DFT results

Crystal  Space group  System  Theory  Remark  Result  experimental value
trigonal Ir₃Si₂  P3̄m1, No. 164  -  r2SCAN  -  energy of formation -0.7 eV per atom  -
trigonal AlSi₆C₇H  P3̄m1, No. 164  orbitals: Al C H Si  r2SCAN+rVV10  -  share of Si s at the top of a free layer's filled states 0.00 %; share of Si p at the top of a free layer's filled states 0.00 %; share of Al s at the bottom of a free layer's empty states 0.00 %; share of Al p at the bottom of a free layer's empty states 4 %; share of C s at the bottom of a free layer's empty states 0.00 %; share of C p at the bottom of a free layer's empty states 20 %  -
Li3In3Rh4F24  R-3  -  PBEsol  -  net moment 0.0 μB per atom  -
tetragonal Ba₃O₄  P4/nmm, No. 129  -  r2SCAN  -  electronic permittivity by r2SCAN 3.76  -
Mg3Cr2F12  P21212  -  r2SCAN  -  net moment 0.0 μB per atom  -
orthorhombic GdCsF₄  Pnma, No. 62  -  r2SCAN  with most of the surface rearranged  mean surface energy of the equilibrium shape 0.35 J/m²; flatness of the equilibrium shape 1.05; sphericity of the equilibrium shape 0.92; formation energy of a 5 nm particle -3.868 eV per atom  -
rhombohedral TaLiB₃  R3̄m, No. 166  -  r2SCAN  -  volume 10 Å³ per atom  -
In3TaO7  P-1  -  r2SCAN  -  energy of formation -2.2 eV per atom  -
GeSi8C9  I-4m2  -  DD-r2SCANH with spin-orbit coupling  -  calculated band gap 2.6 eV  -
monoclinic Y₉ON₆F₅  Cm, No. 8  -  r2SCAN  -  energy of formation -2.8 eV per atom  -
orthorhombic CoTaAs  Pnma, No. 62  -  r2SCAN  -  largest atomic moment 0.80 μB; magnetisation 0.22 T; size of the spin polarisation at Fermi level 6 %; lead of parallel spins over the best other order 15 meV per magnetic atom  -
monoclinic InZnMg₃SbTe₄  Cm, No. 8  -  HSE06  -  calculated band gap 2.1 eV  -
monoclinic GaCuLa₄As₂F₂  C2/m, No. 12  -  r2SCAN  -  surface energy of the lowest termination of the easiest face 0.63 J/m²; work function of the lowest termination of the easiest face 1.79 eV  -
InVI3  P63/mmc  -  r2SCAN+rVV10, without spin-orbit coupling, averaged at 300 K, over all directions  -  mean hole mass 4.45 mₑ  -
monoclinic In₂Mg₉O₁₂  C2/m, No. 12  -  r2SCAN  -  energy of formation -2.7 eV per atom  -
monoclinic Mn₆BiPbCaNaO₁₆  Pm, No. 6  -  r2SCAN+U+rVV10  -  shear modulus 51 GPa; Young's modulus 132 GPa  -
Ba5B18  P4/mmm  -  r2SCAN+rVV10  -  shear modulus 56 GPa; Young's modulus 130 GPa  -
rhombohedral TiScN  R3̄m, No. 166  -  r2SCAN  -  volume 14 Å³ per atom  -
(0001) β-gallium(II) sulfide surface  -  -  r2SCAN+rVV10  -  semilocal ionisation energy 5.85 eV; semilocal electron affinity 4.01 eV  GaS (P63/mmc): ionisation energy = 6.5 eV (ultraviolet photoemission in ultrahigh vacuum)
orthorhombic Be₂CdS₃  Cmc2₁, No. 36  P_S  r2SCAN+rVV10, against HSE06's band edges  -  defect's acceptor level, above the valence-band top 1.33 eV; defect's deepest level, from the nearer band edge 1.33 eV; peak energy of the acceptor's emission 2.51 eV; defect's classical barrier to capture 3.81 eV  -
cubic Ti₆Sc₂N₇  Fm3̄m, No. 225  -  r2SCAN  -  bulk modulus 239 GPa  -
hexagonal Pt₇Mg₄Pr₂₃  P6₃mc, No. 186  -  r2SCAN  -  energy of formation -0.6 eV per atom  -
anglesite (PbSO4)  Pnma  -  r2SCAN  -  energy of formation -1.6 eV per atom  formation enthalpy = -920 kJ/mol (anglesite, 298 K)
tetragonal Co₄CrGeB₂  I4/mcm, No. 140  -  r2SCAN  -  largest atomic moment 2.03 μB; magnetisation 0.00 T; size of the spin polarisation at Fermi level 0.00 %; lead of parallel spins over the best other order -4.2 meV per magnetic atom  -